Computed values

When neutral In_Ga (site 1 of 2) in InGaN₂ (Amm2) (32-atom cell, chemical potentials of the pure elements) is calculated with r²SCAN, the defect formation energy is 1.13 eV. We ran r²SCAN on a neutral Mo-on-As antisite in MoPAs (C2/m) (36-atom cell) and found that its density of states within about 0.4 eV of the Fermi energy is 0.380 states/eV per atom. We ran r²SCAN+SOC on the (101) surface of ScGe (I4₁/amd) (film 7.6 angstroms in thickness) (remark: doubtful: it includes the strain energy of another functional's geometry) and found that its γ_surf is 1.44 J/m2. We ran PET-OMAD-S (machine-learned potential) on the (100) surface of Zr₂NbSi₂ (P4/mbm) (film 10.3 angstroms in thickness) and found that its γ_surf is 2.45 J/m2. We ran HSE12 on the (11-20) surface of Ti4SnBiN2 (P-6m2) (8.0 Å film) and found that its work function is 3.79 eV. When Fe₃AlN₄ (R3m) is calculated with LAK (remark: doubtful), the max. atomic spin moment m_s is 3.358 μB. When neutral Ta_Cu in Ta₅Cu₄Ge₄ (P-1) (26-atom cell, chemical potentials of the pure elements) is calculated with SevenNet-l3i5 (machine-learned potential), the defect formation energy is 0.83 eV. When the (110) surface of Ta₃MoN₄ (P2/m) (film 5.0 angstroms in thickness) is calculated with GGA-PBEsol, the density of states within about 0.2 eV of the Fermi energy is 0.486 states/eV per atom. We ran DFT-LDA on the (11-20) surface of Ba₂AuCu (R3m) (film 11.4 angstroms in thickness) (remark: doubtful: it includes the strain energy of another functional's geometry) and found that its γ_surf is 0.61 J/m2. When neutral Va_Cu (6-fold site) in Cu₇BiO₁₂ (Im-3) (40-atom cell, chemical potentials of the pure elements) is calculated with GGA-PBEsol, the defect formation energy is 3.32 eV. When AlInGa6Te4Se4 (P1) is calculated with rev-vdW-DF2, the computed band-gap energy is 0.21 eV. When the (010) surface of In₄AlP₄Sb (Imm2) (film 8.4 angstroms in thickness) is calculated with r²SCAN, the ionisation energy is 4.81 eV. We ran WC on Mg₂GaAl₃O₈ (R3m) (remark: doubtful: it includes the strain energy of another functional's geometry) and found that its formation enthalpy is -2.84 eV/atom. When neutral Ptᵢ in LaPtAlO₆ (P312) (27-atom supercell) is calculated with MS2, the density of states within about 0.4 eV of the Fermi energy is 0.459 states/eV per atom. When orthorhombic FeB₄ is calculated with r²SCAN, the bulk modulus is 284 GPa. In experiments on it, the bulk modulus is 252 GPa (orthorhombic Pnnm, 300 K, single crystal X-ray diffraction in diamond anvil cell). We ran GGA-PBEsol on the (100) surface of Y₃Sn₇ (Cmmm) (film 8.7 angstroms in thickness) and found that its work function is 3.88 eV. When S_Te in rock-salt GaTe (Fm-3m) (1 of 27 replaced) is calculated with r²SCAN (remark: doubtful), the density of states within about 0.4 eV of the Fermi energy is 0.439 states/eV per atom. We ran GGA-PBEsol on neutral Va_Ir in MnIrCoAl (F-43m) (32-atom cell, chemical potentials of the pure elements) and found that its defect formation energy is 2.00 eV. We ran BEEF-vdW on the (110) surface of MnCo2Al (Fm-3m) (4.0 Å film) and found that its density of states within about 0.2 eV of the Fermi energy is 1.271 states/eV per atom, its spin polarization near the Fermi level is 3.27 % and its max. atomic spin moment m_s is 2.792 μB. When the (010) surface of Pb₄SnSTe₄ (Cm) (film 9.1 angstroms in thickness) is calculated with HSE (remark: doubtful: it includes the strain energy of another functional's geometry), the γ_surf is 0.19 J/m2. When Mo₆CoAg (Pm-3) is calculated with GGA-PBEsol, the lattice parameter along the a axis is 4.913 Å. We ran GFN1-xTB (tight binding) on Nb₅PdSe₈ (Pm) (intermediate pair configuration) and found that its density of states within about 0.4 eV of the Fermi energy is 1.168 states/eV per atom. When Pb substituting for Sr (10-fold site) in Sr4OCl6 (P63mc) (1 in 16) is calculated with GGA-PBEsol, the substitutional energy is 3.93 eV. When Fe₂Pt₂PdNi₂ (C2/m) is calculated with MACE-MPA-0 (machine-learned potential), the polycrystalline shear modulus in the Voigt-Reuss-Hill approximation is 75.76 GPa, the polycrystalline Young's modulus (Hill) is 201.1 GPa, the ν_VRH is 0.327, the polycrystalline P-wave velocity is 4.798 km s⁻¹, the S-wave velocity of the polycrystalline material is 2.432 km s⁻¹ and the θ_D from elastic constants is 341.3 K. When the (11-20) surface of Y4ZnC2Bi (P-6m2) (7.2 Å film) is calculated with GGA-PBEsol, the γ_surf is 1.00 J/m2. When Ti₆Ir₅ (Cmmm) is calculated with HSE, the density of states within about 0.4 eV of the Fermi energy is 0.590 states/eV per atom. When the (010) surface of Cr3Pd7 (C2/m) (7.7 Å film) is calculated with r²SCAN+rVV10 (remark: not the ground state), the net magnetic moment μ is 1.14 μB per atom. When the (100) surface of Zr₆MoAg (C2/m) (film 4.7 angstroms in thickness) is calculated with HSE (remark: doubtful: it includes the strain energy of another functional's geometry), the γ_surf is 1.51 J/m2. When Hg substituting for Zn in PdAu2Cu2Zn2 (C2/m) (1 in 8) is calculated with HSE, the density of states within about 0.4 eV of the Fermi energy is 0.241 states/eV per atom. We ran HSE on the (010) surface of Ni7In3 (C2/m) (3.8 Å film) (remark: doubtful: it includes the strain energy of another functional's geometry) and found that its γ_surf is 1.54 J/m2. We ran vdW-DF-C09 on a neutral Sc vacancy (14-fold site) in Sc3Rh7P4 (C2/m) (28-atom cell) and found that its density of states within about 0.4 eV of the Fermi energy is 0.514 states/eV per atom. We ran GGA-PBEsol on neutral Va_Se in Y₄SiSeS₂ (P2/m) (32-atom cell, chemical potentials of the pure elements) and found that its defect formation energy is 4.10 eV.